Computed values

With PBEsol, we obtain for a (100)-oriented surface of Co<sub>2</sub>Fe<sub>3</sub>Ti [Cmmm] (8.0 Å thick film) (remark: doubtful) a net spin moment of 1.60 μ_B/atom. With PBE, we obtain for a (101)-oriented surface of L10 GaMn (8.7 Å thick film) a specific surface energy of 1.29 J/m^2. Calculations on a (0001)-oriented surface of tellurium-I (11.9 Å thick film) with HSE06 yield a calculated band gap of 0.45 eV. As measured, bulk Te (hexagonal, P3121) has a band gap of 0.34 eV. Calculations on Co<sub>9</sub>Rh<sub>2</sub>Ir [P-62m] with PBE yield a volume per atom of 12.0 Å3/atom. With LDA, we obtain for a (010)-oriented surface of InAl<sub>5</sub>N<sub>6</sub> [C2/m] (8.9 Å thick film) an EA of 4.42 eV. Calculations on aluminum vanadate (AlVO<sub>4</sub>) [I-4m2] with HSE06 yield a calculated lowest direct band-gap energy E<sub>dir</sub> of 1.811 eV. With PBEsol, we obtain for a (11-20)-oriented surface of AlGa<sub>4</sub>P<sub>4</sub>As [R3m] (5.8 Å thick film) an E<sub>vac</sub> − E<sub>VBM</sub> of 5.38 eV. With PET-OMAD-S (machine-learned potential), we obtain for InGa4P3As2 [Cm] a volume per atom of 22.1 Å3/atom. Calculations on an atomically thin sheet of InBi<sub>2</sub>SbTe<sub>6</sub> [Pm] (1-layer-thick film) with MACE-MPA-0+D3(BJ) (machine-learned potential) yield a cleavage energy E<sub>cl</sub> of 0.48 J/m^2. Calculations on Ga6AlInN8 [Cm, #8] with GFN1-xTB (tight binding) yield an energy of mixing ΔE<sub>mix</sub> (reference states: Ga<sub>3</sub>AlN<sub>4</sub> and Ga<sub>3</sub>InN<sub>4</sub>, both in space group Cm) of -11.33 meV atom⁻¹. With LDA, we obtain for a (100)-oriented surface of AlMnY [P4/nmm] (4.2 Å thick film) (remark: doubtful: it includes the strain energy of another functional's geometry) a specific surface energy of 1.57 J/m^2. With PET-OMat-S (machine-learned potential), we obtain for Sn<sub>2</sub>SiGe<sub>3</sub> [P3m1] an elastic modulus C<sub>44</sub> of 29.01 GPa. Calculations on a (100)-oriented surface of ordered Ge<sub>0.5</sub>Si<sub>0.5</sub>O<sub>2</sub> [P-42<sub>1</sub>m] (4.3 Å thick film) with PBE (remark: doubtful: it includes the strain energy of another functional's geometry) yield a specific surface energy of 0.90 J/m^2. Calculations on La<sub>3</sub>Ca<sub>4</sub>Sr [Im-3m] with PBE yield a DOS near E<sub>F</sub> (about ±0.4 eV) of 1.425 states/eV per atom, a G<sub>H</sub> of 14.14 GPa, an aggregate Young's modulus Y (VRH) of 35.45 GPa and an energy of mixing ΔE<sub>mix</sub> (reference states: SrCa and CaLa, both in space group Pm-3m) of 12.98 meV atom⁻¹. With PBEsol, we obtain for Co<sub>4</sub>TiZr<sub>3</sub>Sb<sub>4</sub> [P-43m] a longitudinal sound speed in the polycrystalline material of 5.690 km s⁻¹, a v<sub>t</sub> (polycrystal) of 3.217 km s⁻¹ and a Debye characteristic temperature from elastic data of 408.1 K. With PBE, we obtain for a neutral missing zinc atom (v<sub>Zn</sub>) in ZnBaAsF [P4/nmm] (32-atom simulation cell, with respect to the elemental phases) (remark: doubtful: it includes the strain energy of another functional's geometry) an E<sub>form</sub> of 1.78 eV. With r²SCAN+rVV10, we obtain for a neutral missing tellurium atom (v<sub>Te</sub>) in NbWS<sub>3</sub>Te [P3m1] (24-atom simulation cell, with respect to the elemental phases) an E<sub>form</sub> of 0.85 eV. With HSE06, we obtain for a (11-20)-oriented surface of ordered K<sub>0.5</sub>Na<sub>0.5</sub>I [R-3m] (9.4 Å thick film) a calculated band gap of 4.42 eV. With SevenNet-l3i5 (machine-learned potential), we obtain for B3 zinc oxide a G<sub>H</sub> of 39.08 GPa, an aggregate Young's modulus Y (VRH) of 107.0 GPa, an elastic modulus C<sub>11</sub> of 161.0 GPa, an elastic modulus C<sub>12</sub> of 123.3 GPa, an elastic modulus C<sub>44</sub> of 63.38 GPa and a polycrystalline Poisson's ratio ν (Hill average) of 0.369. As measured, ZnO (P63mc) has a Young's modulus of 123.5 GPa (polycrystal, 298 K). As measured, ZnO (hexagonal, P63mc) has a Poisson's ratio of 0.358 (293 K, polycrystal average from single-crystal data). As measured, ZnO (zincite, P63mc) has a shear modulus of 46.8 GPa (298 K, isotropic average). Calculations on an atomically thin sheet of α-germanium selenide (3L) with PBE yield an EA of 3.51 eV. As measured, GeSe (Pnma) has an electron affinity of 4.27 eV (ionisation energy less the band gap). Calculations on Sn4Se3S [Pm-3m] with SevenNet-0 (machine-learned potential) yield an ω<sub>max</sub>(Γ) of the simulation cell of 62.97 cm-1. With optB88-vdW, we obtain for a neutral Li interstitial in TaTi2SnSe8 [P2/m] (24-atom cell) a DOS near E<sub>F</sub> (about ±0.4 eV) of 0.382 states/eV per atom. With SCAN, we obtain for arsenic at the antimony position (As<sub>Sb</sub>) (next to 1 Al and 3 Ga) in AlGa<sub>2</sub>PSb<sub>2</sub> [P3m1] (1 out of 8) a DOS near E<sub>F</sub> (about ±0.4 eV) of 0.043 states/eV per atom. Calculations on potassium bismuthate (KBiO<sub>3</sub>) [R-3c] with PET-OMat-S (machine-learned potential) yield a volume per atom of 15.5 Å3/atom.